| formula | symmetry | observed | functional | result |
|---|---|---|---|---|
| Au3AlSn2 | Pm | - | DFT (r2SCAN) | N(EF) 0.40 per eV per atom |
| Sc3Zn2Al3 | Cmcm | - | DFT (r2SCAN) | mean atomic volume 18.6 Å^3/atom |
| AgZnF5 | P-1 | - | DFT (r2SCAN) | convex hull distance ΔE_hull 67 meV atom⁻¹; cohesive energy Ec 2.97 eV atom⁻¹; density 4.69 g/cm3 |
| Cs2MgCl4 | Pnma | - | r2SCAN+rVV10 shifted to the HSE06 gap | na(589 nm) 1.64; refractive index for 589 nm light polarised parallel to the b-axis 1.62; refractive index nc at 589 nm 1.62 |
| WNi15Al4 | P4/mmm | - | DFT (r2SCAN) | N(EF) 0.43 per eV per atom |
| ZnCrP2O7 | P-1 | - | r2SCAN+U shifted to the HSE06 gap | photon energy hν at the 1 per micron onset of direct absorption 4.86 eV; calculated onset energy in excess of the band gap Eg 0.58 eV; photon energy hν at the 10 per micron onset of direct absorption 7.83 eV; linear absorption coefficient (direct transitions, 589 nm) 0.00 per μm; photovoltaic efficiency limit of a 0.5 μm film from direct optical transitions 0.0 % |
| YScIn | I4mm | - | DFT (r2SCAN) | reflectance at 450 nm 50 %; reflectance at 550 nm 47 %; reflectance at 633 nm 51 %; reflectance at 650 nm 53 % |
| LiBi | P4/mmm | - | DFT (r2SCAN) | ρλ figure of merit along the worst transport axis 17.0 ×10⁻¹⁶ Ω m² |
| sodium hexachloroplumbate(IV) | R-3 | - | r2SCAN + SOC | energy separation of the spin-split valence bands 0.00 meV; valence-band linear Rashba/Dresselhaus spin-splitting coefficient 0.00 eV Å; conduction-electron spin splitting 0.00 meV; conduction-band spin-splitting constant α 0.00 eV Å |
| C8H6BrNS | P212121 | - | r2SCAN+rVV10 | size of the S NMR quadrupolar coupling CQ 27.7 MHz; highest NQR transition frequency for S 14.8 MHz; main component Vzz of the EFG tensor at Br 76.1 ×10²¹ V/m²; (Vxx − Vyy)/Vzz at the Br site 0.08; size of the Br NMR quadrupolar coupling CQ 568 MHz; highest NQR transition frequency for Br 284 MHz |
| CaTeF6 | C2/m | - | hybrid DFT (HSE06) | calculated Eg (direct) 5.76 eV; calculated band gap with SOC 5.40 eV; calculated minimum direct band gap with spin-orbit coupling 5.42 eV |
| CsUV3O11 | P21/c | - | r2SCAN+rVV10 | electron density-of-states effective mass 5.5 mₑ; effective density of states in the conduction band at 300 K 3.3e+20 per cm³; spacing of the two lowest CBs 0.00 eV; hole mass 2.5 mₑ; hole density-of-states effective mass 4.5 mₑ; VB effective density of states at 300 K 2.4e+20 per cm³ |
| Sc2PtSi2 | Immm | - | DFT (r2SCAN) | ρλ figure of merit along the worst transport axis 30.3 ×10⁻¹⁶ Ω m² |
| La4N2TeSe2 | C2/m | - | r2SCAN+rVV10 | effective hole mass along a direction tilted 28° from the normal to the a–b plane 0.43 mₑ; hole effective mass along the b axis 2.7 mₑ; hole effective mass at 8° from [10−1] 10 mₑ |
| iron(II) aluminate | I41/amd | FeAl2O4 (hercynite, spinel, Fd-3m): density = 4.35 g/cm³ | r2SCAN+U | convex hull distance ΔE_hull 0.0 meV atom⁻¹; density 4.26 g/cm3 |
| Ba2Mn3Sb2O2 | I4/mmm | ordered moment = 3.56 μB (single crystal, for Mn, 6 K, single-crystal neutron diffraction) | DFT (r2SCAN) | highest spin moment in any atom-centred sphere 4.10 Bohr magnetons |